First-principles data

Formula & Space group & System & Theory & Remark & Result & experiment \\
\hline
trigonal Re2SSe3 & P3m1, trigonal & - & PBE+D3(BJ) & - & energy of formation -0.18 eV/atom & - \\
CuSe & P63/mmc & started as NiAs type & PW91 & - & density of states within about 0.2 eV of the Fermi level 0.565 states/eV per atom; mean Fermi velocity 6.237 10⁵ m/s & - \\
orthorhombic Ta2AsP & Imm2, orthorhombic & -3% biaxial strain in the (001) plane & r2SCAN & - & lattice constant a 3.264 Å; lattice constant b 3.300 Å; lattice constant c 11.94 Å; density 12.09 g/cm³; mean distance to the nearest neighbour 2.523 Å; shortest distance from As to its first shell of neighbours 2.563 Å & - \\
hexagonal Fe3SSe2 & P-6m2, hexagonal & -2.4% uniaxial strain along [1-100] & PBE & - & lattice constant a 3.639 Å; lattice constant c 15.48 Å; density 6.639 g/cm³; mean distance to the nearest neighbour 2.383 Å; shortest distance from S to its first shell of neighbours 2.338 Å; longest distance from S to its first shell of neighbours 2.482 Å & - \\
MoSi2-type AlAu2 & - & -3% uniaxial strain along [001], other dimensions held & PBEsol & without LO-TO splitting & top optical phonon 217 cm-1 & - \\
rhombohedral Al2PAs & R3m, rhombohedral & -3.6% biaxial strain in the (11-20) plane, other dimensions held & PBEsol & - & static permittivity 10.6 & - \\
hexagonal Sn2KAsBr2 & P-6m2, hexagonal & - & PBEsol & without LO-TO splitting & top optical phonon 162 cm-1 & - \\
tetragonal Ni2Ir & I4/mcm, tetragonal & - & PET-OMat-S (machine-learned potential) & - & highest zone-centre vibration of the computed cell 282.2 cm⁻¹ & - \\
rhombohedral La2NP & R-3m, rhombohedral & -4.5% biaxial strain in the (0001) plane & r2SCAN & - & density of states within about 0.2 eV of the Fermi level 0.161 states/eV per atom; mean Fermi velocity 3.669 10⁵ m/s & - \\
B20 ruthenium monosilicide & - & - & LDA & - & calculated band gap 0.21 eV & band gap = 0.31 eV (activated resistivity) \\
orthorhombic BiCuF4 & Cmmm, orthorhombic & - & r2SCAN & - & energy of formation -1.94 eV/atom & - \\
rhombohedral AsSbSe3 & R3m, rhombohedral & - & PET-OMAD-S+D3(BJ) (machine-learned potential) & without LO-TO splitting & top optical phonon 227 cm-1 & - \\
monoclinic AlGa6N2As5 & Cm, monoclinic & - & PET-OMAD-S (machine-learned potential) & - & bulk modulus 80 GPa & - \\
monoclinic GeSi2N4 & Pm, monoclinic & -3% uniaxial strain along [001], other dimensions held & GFN1-xTB (tight binding) & - & hole mass (harmonic mean over directions) 1.997 m_e; energy relative to the unstrained cell 9.024 meV/atom; uniaxial stress, positive in tension -8.208 GPa & - \\
tetragonal manganese dioxide (MnO2) & P4_2/mnm, tetragonal & on the lattice of TcO2 & PBEsol & - & density of states within about 0.2 eV of the Fermi level 0.397 states/eV per atom; spin polarisation near the Fermi level 77.91 %; largest spin moment on one atom 2.675 μB & unstrained MnO2 (rutile, P42/mnm): ordered moment = 2.34 μB (for Mn, neutron scattering) \\
Ni2Ge & P63/mmc & at 5 GPa & PBE & - & density of states within about 0.2 eV of the Fermi level 0.610 states/eV per atom & - \\
cubic BTO & Pm-3m, cubic & +2% uniaxial strain along [001] & PBEsol+U & - & mean electron mass 0.62 m_e & unstrained BaTiO3 (phase not stated): electron mass = 10 m_e (smallest effective mass, slightly oxygen-deficient) \\
orthorhombic titanium monosilicide (TiSi) & Cmmm, orthorhombic & +2% uniaxial strain along [100] & PBE & - & volume 14.6 Å³/atom & - \\
rhombohedral NiCoO2 & R-3m, rhombohedral & +1.5% uniaxial strain along [0001], other dimensions held & rigid-ion Morse (force field) & - & energy relative to the unstrained cell 2.099 meV/atom; uniaxial stress, positive in tension 4.753 GPa & - \\
trigonal Ni2PtFe & P-3m1, trigonal & - & PET-OMat-S (machine-learned potential) & - & shear modulus (Hill average) 71.70 GPa; Young's modulus (Hill average) 192.1 GPa; elastic constant C11 314.7 GPa; elastic constant C12 151.8 GPa; elastic constant C13 137.6 GPa; elastic constant C33 315.2 GPa & - \\
rhombohedral silver aluminum oxide (AgAlO2) & R-3m, rhombohedral & - & rSCAN & - & calculated band gap 1.38 eV & optical gap = 3.6 eV (powder, diffuse reflectance) \\
Ba2LaNbO6 & P4/mmm & - & SCAN & - & volume 16.7 Å³/atom & Ba2LaNbO6 (C2/m): volume = 15.61 Å³/atom (300 K, diffraction) \\
tetragonal ZrTi3O8 & P-4m2, tetragonal & - & PBE0 & - & calculated smallest direct gap 4.666 eV & - \\
trigonal Mg2Cd4S3Se3 & P3m1, trigonal & - & PBEsol0 & - & calculated smallest direct gap 2.644 eV & - \\